Simulation summary

Compound & Space group & System & measured & Method & Remark & Result \\
\hline
forsterite (Mg2SiO4) & Pnma & - & band gap = 8.7 eV (forsterite, 300 K, normal-incidence specular reflectance) & DD-r2SCANH & - & theoretical VBM–CBM gap 8.98 eV \\
orthorhombic LaY$_{2}$Ir & #62 & - & - & r²SCAN & the magnetic order is undecided & net magnetization 0.09 μB per atom \\
monoclinic NiGeSb & #14 & - & - & r²SCAN & - & formation energy per atom -0.14 eV per atom \\
orthorhombic PrPdSn & #62 & (210) surface plane & - & r²SCAN & - & work function 3.41 eV \\
cubic ordered Ga$_{0.875}$Al$_{0.125}$Sb & #216 & neutral V$_\text{Al}$ & - & r2SCAN+rVV10 & - & change in total cell magnetization due to one vacancy 0.00 Bohr magnetons \\
orthorhombic Ba$_{2}$Pt$_{3}$ & #64 & - & - & r²SCAN & - & formation energy per atom -0.90 eV per atom \\
rhombohedral ScSb$_{3}$Te$_{6}$ & #166 & Si$_\text{Te}$ & - & r2SCAN+rVV10, against HSE06's band edges & - & energy separation between the deepest defect level and the nearest band edge 0.13 eV \\
orthorhombic YNiSi & #62 & (101) surface plane & - & r²SCAN & on (101), with the saddle 0.07 eV below the gas & dissociative adsorption barrier of gas-phase H$_{2}$ (r2SCAN) 0 eV \\
WC-type CrC & P-6m2 & - & - & r²SCAN & - & elastic shear modulus 256 GPa; Young's modulus E 622 GPa \\
trigonal SbTe$_{2}$ & #164 & - & - & vdW-DF-cx & - & net magnetization 0.00 μB per atom \\
rhombohedral Li$_{2}$HfTeO$_{6}$ & #146 & (11$\bar{2}$0) surface plane & - & r2SCAN+rVV10 & a learned potential puts a cut that couldn't be used 0.18 J/m² lower & electron affinity (semilocal DFT) 4.18 eV; IE (semilocal DFT) 8.18 eV \\
triclinic K$_{2}$V$_{3}$O$_{8}$ & #2 & - & - & r2SCAN+U & - & elastic shear modulus 17 GPa; Young's modulus E 44 GPa \\
trigonal K$_{8}$Li$_{8}$Pb$_{7}$SiF$_{48}$ & #149 & - & - & PBE0 & - & theoretical density 3.88 g/cc; formation energy ΔE$_{cp}$ relative to the most competing phases 3 meV atom⁻¹ \\
tetragonal ordered BaZr$_{0.75}$Ti$_{0.25}$O$_{3}$ & #123 & - & - & HSE & - & mean atomic volume 14.2 Å³/atom \\
orthorhombic Lu$_{3}$TaO$_{7}$ & #20 & Ti$_\text{Lu}$ & - & the study of a defect in HSE06 (with r2SCAN's lattice and size correction) & - & donor level below the CBM (HSE06) 1.90 eV; defect acceptor charge transition level (CTL) relative to E$_{V}$ from the HSE06 hybrid functional 3.98 eV; HSE06 depth of the defect's deepest level from the nearer band edge 1.90 eV \\
cubic Y$_{27}$SiN$_{26}$ & #225 & - & - & r2SCANh & the magnetic order is undecided & largest site-resolved magnetic moment 0.19 Bohr magnetons; magnetization 0.01 T \\
rock-salt CdS & #225 & - & CdS (F-43m): volume = 24.81 Å³/atom (diffraction) & r2SCAN+rVV10 & - & mean atomic volume 20.0 Å³/atom \\
triclinic Co$_{13}$Ir$_{2}$ & #2 & (023) surface plane & - & r²SCAN & - & specific surface energy 2.28 J m⁻² \\
Ba3Pd2Cu & Pnma & - & - & r2SCAN+rVV10 & - & incompressibility 29 GPa \\
La6Sn3O2 & Cmmm & (021) surface & - & r²SCAN & - & work function 2.19 eV \\
chalcopyrite ZnSiAs$_{2}$ & - & - & - & derived from HSE06, and from the study of doping limits (r2SCAN, against HSE06's band edges) & - & width of the Fermi-level window between the doping limits 1.71 eV \\
tetragonal Nb$_{5}$V$_{2}$ & #139 & (112) surface plane & - & r²SCAN & - & work function 4.07 eV \\
orthorhombic Ti$_{3}$Sn$_{2}$O$_{10}$ & #35 & - & - & G₀W₀@r2SCAN & - & theoretical E$_{g}$,dir − E$_{g}$ (G0W0, no excitonic effects) 0.00 eV \\
monoclinic Y$_{5}$SnTe$_{5}$ & #12 & - & - & r2SCAN+rVV10 & - & mean atomic volume 31.6 Å³/atom \\
hexagonal Ta$_{3}$SeI$_{7}$ & #186 & - & - & HSE06+D3 & - & theoretical direct gap E$_{g}$^dir 1.25 eV; theoretical fundamental gap including spin–orbit effects 1.18 eV; theoretical density 7.89 g/cc; formation energy ΔE$_{cp}$ relative to the most competing phases -43 meV atom⁻¹ \\
tetragonal BaCu$_{9}$Sn$_{4}$ & #140 & (001) surface plane & - & r²SCAN & - & r2SCAN energy change on adsorption of H$_{2}$ without dissociation -0.06 eV \\
trigonal ZrGa$_{4}$C$_{4}$ & #164 & (0001) surface plane & - & r²SCAN & - & specific surface energy 0.48 J m⁻² \\
hexagonal Cu$_{2}$ZrSn & #194 & (10$\bar{1}$3) surface plane & - & GGA-PBEsol & - & specific surface energy 1.65 J m⁻² \\
rhombohedral Ti$_{11}$HgB$_{24}$ & #166 & - & - & r²SCAN & - & theoretical density 5.19 g/cc; formation energy ΔE$_{cp}$ relative to the most competing phases 149 meV atom⁻¹; atomisation energy per atom 6.44 eV per atom; DOS at the Fermi level 0.11 per eV per atom \\
orthorhombic Sc$_{3}$GeTe$_{2}$ & #70 & - & - & r²SCAN & - & incompressibility 70 GPa \\
tetragonal Rh$_{3}$Ge & #140 & - & - & r²SCAN & - & particle elongation (Gibbs–Wulff construction) 1; flatness of the equilibrium crystal habit 1.01; surface area fraction of the dominant form on the equilibrium crystal shape 45 %; mean specific surface energy of the Wulff polyhedron 1.952 J m⁻²; formation energy at a particle size of 5 nm -0.098 eV per atom; Wulff crystal sphericity 0.96 \\
Mg5Ag3 & I4/mcm & - & - & r²SCAN & - & theoretical density 4.78 g/cc; formation energy ΔE$_{cp}$ relative to the most competing phases 18 meV atom⁻¹; atomisation energy per atom 2.30 eV per atom; DOS at the Fermi level 0.17 per eV per atom \\